Calculated properties

defect chalcopyrite ZnGa₂S₄, structure relaxed at the r²SCAN level by LC-ωPBE -> calculated minimum direct band gap 8.51 eV
Th3P4-type Zr₃N₄ by DFT-HSE06 -> calculated minimum direct band gap 1.56 eV; vs measured: band gap 1.6 eV (cubic Th3P4 type, direct; spectroscopy combined with theory, soft X-ray spectroscopy)
Tl2Te3 in Cc by DFT-PBEsol -> calculated minimum direct band gap 0.54 eV; vs measured: Tl2Te3 (C2/c): band gap 0.7 eV (single crystal, conductivity and Hall effect)
orthorhombic Cs₂HgSn₃Se₈ in P2₁2₁2₁, structure relaxed with r2SCAN+rVV10 by G0W0 from HSE06 -> calculated minimum direct band gap 2.43 eV; vs measured: band gap 1.96 eV (orthorhombic)
delafossite AgInO2 in R-3m by DFT-HSE06 -> calculated minimum direct band gap 2.54 eV; vs measured: smallest direct gap 3.0 eV (3-layer polytype, powder, diffuse reflectance)
orthorhombic CsYHgSe₃ in Cmcm by DFT (LDA) -> calculated minimum direct band gap 1.34 eV; vs measured: optical gap 2.54 eV (orthorhombic, single crystal, (001) face)
monoclinic KAsSe₂ in Cc by PBE+D3 -> calculated minimum direct band gap 1.52 eV
B1 SrS by revPBE -> calculated minimum direct band gap 3.13 eV; vs measured: smallest direct gap 4.83 eV (NaCl type, single crystal, 2 K, direct gap at X point)
orthorhombic CrC₆O₆ in Pnma by PBE0 -> calculated minimum direct band gap 5.76 eV
monoclinic ordered Ba₀.₆Sr₀.₄TiO₃ in C2/m by BLYP -> calculated minimum direct band gap 1.86 eV; vs measured: Ba0.6Sr0.4TiO3 (alloy, Pm-3m): smallest direct gap 3.55 eV (film, optical transmission)
pyrite-type RuS₂ in Pa-3 by r²SCANh -> calculated minimum direct band gap 2.05 eV; vs measured: smallest direct gap 1.85 eV
orthorhombic AgVO₂(IO₃)₂ in Pccn, structure relaxed at the r²SCAN level by HSE06 with spin-orbit coupling -> calculated minimum direct band gap 2.67 eV
orthorhombic SrSn₂Se₄ in Fdd2, structure relaxed with r2SCAN+rVV10 by PBE0 (remark: it relaxed far from the starting structure) -> calculated minimum direct band gap 2.55 eV
monoclinic RbBa₂P₅O₁₅ in Pc by DFT-PBEsol -> calculated minimum direct band gap 5.32 eV
rock-salt AgF, structure relaxed at the r²SCAN level by LAK -> calculated minimum direct band gap 1.72 eV; vs measured: smallest direct gap 4.63 eV (single crystal, direct transition at zone centre)
monoclinic CsCdInTe₃ in C2/c, structure relaxed with r2SCAN+rVV10 by CAM-B3LYP -> calculated minimum direct band gap 4.51 eV; vs measured: band gap 1.78 eV (direct)
monoclinic Pb₇Bi₄Se₁₃ in C2/m, structure relaxed with r2SCAN+rVV10 by LC-ωPBE -> calculated minimum direct band gap 4.67 eV; vs measured: band gap 0.29 eV (monoclinic)
Cs2AgF4 in Cmce by optB86b-vdW -> calculated minimum direct band gap 0.39 eV
InVO4 in Cmcm, on the r2SCAN structure by DFT-HSE06 -> calculated minimum direct band gap 4.71 eV
Na2CdSnS4 in C2 by revPBE -> calculated minimum direct band gap 1.99 eV
rock-salt CaO, structure relaxed at the r²SCAN level by QSGW -> calculated minimum direct band gap 8.51 eV; vs measured: smallest direct gap 6.88 eV (NaCl structure, 2 K, at X)
BaZnF4 in Cmc21 by vdW-DF-cx -> calculated minimum direct band gap 4.76 eV
sylvanite AgAuTe₄ by r²SCAN0 -> calculated minimum direct band gap 1.69 eV
tetragonal rutile SnO₂, structure relaxed at the r²SCAN level by DD-r²SCANH with spin-orbit coupling -> calculated minimum direct band gap 3.97 eV; vs measured: band gap 3.54 eV (rutile, 298 K, direct)
tetragonal LaCuOSe in P4/nmm, structure relaxed at the r²SCAN level by B3LYP -> calculated minimum direct band gap 3.15 eV; vs measured: band gap 2.82 eV
monoclinic Ag₂In₂GeSe₆ in Cc by revPBE+D3 -> calculated minimum direct band gap 0.48 eV; vs measured: band gap 1.62 eV (100 K, optical absorption edge)
K3SmAs2S8 in C2/c by HSEsol (remark: 4f levels left out) -> calculated minimum direct band gap 2.96 eV; vs measured: band gap 2.2 eV (UV/vis/NIR spectroscopy)
monoclinic TlGaSe₂ in C2/c, structure relaxed with r2SCAN+rVV10 by DFT-HSE06 -> calculated minimum direct band gap 1.91 eV
marcasite-type RuP₂ in Pnnm by PBE0 -> calculated minimum direct band gap 2.50 eV
rhombohedral TlBiS₂ in R-3m by r²SCAN0 -> calculated minimum direct band gap 1.74 eV; vs measured: band gap 0.4 eV
orthorhombic SbSBr in Pnma, structure relaxed with r2SCAN+rVV10 by G0W0 from PBE -> calculated minimum direct band gap 2.66 eV; vs measured: optical gap 2.2 eV (approximate, light absorption)
monoclinic LaVO₄ in P2₁/c by optB88-vdW -> calculated minimum direct band gap 3.54 eV